Calculated properties

Within DFT-HSE06, MgZn₂Ge₆As₈ (P4₃32) is found to have a calculated band gap of 1.82 eV. Within DFT-r2SCAN, BaSi₂S₅ (R3̄c) is found to have a shear modulus of 16 GPa and a Young's modulus of 41 GPa. MgSe (Pa-3) was studied in DFT-r2SCAN, where its volume equals 24.2 Å³ per atom. Within DFT-r2SCAN, the (101̄) surface plane of SrCeGd₁₁Cu₃O₂₄ (P1) (remark: may be polar) is found to have a surface energy of 1.08 J/m². InGaS₃ (R3m) was studied in r2SCAN+rVV10, where its density equals 4.25 g/cm³, its energy above competing phases equals 21 meV/atom and its cohesive energy equals 3.76 eV/atom. Ta₂₀W₄AsS₃ (P4mm) was studied in DFT-r2SCAN, where its volume equals 17.5 Å³ per atom. Fe₂Ti₃O₉ (C2/c) was studied in DFT-r2SCAN, where its shear modulus equals 91 GPa and its Young's modulus equals 239 GPa. The (001) surface plane of VMo₂N₅ (Cmcm) was studied in r2SCAN+rVV10, where its surface energy equals 0.77 J/m². Within DFT-r2SCAN, Cu6Fe2SnS8 (P-4m2) is found to have a volume of 17.9 Å³ per atom. As measured, it has a volume of 18.22 Å³/atom (diffraction). The (110) surface of FeCuGa2 (Fm-3m) (slab: large) was studied in DFT-r2SCAN, where its adsorption energy of H by r2SCAN equals 0.01 eV. Ti₂₉N₃₁ (P1̄) was studied in DFT-r2SCAN, where its volume equals 9.7 Å³ per atom. The (101̄3) surface plane of wurtzite aluminum arsenide (P6₃mc) was studied in r2SCAN+rVV10, where its surface energy equals 1.09 J/m².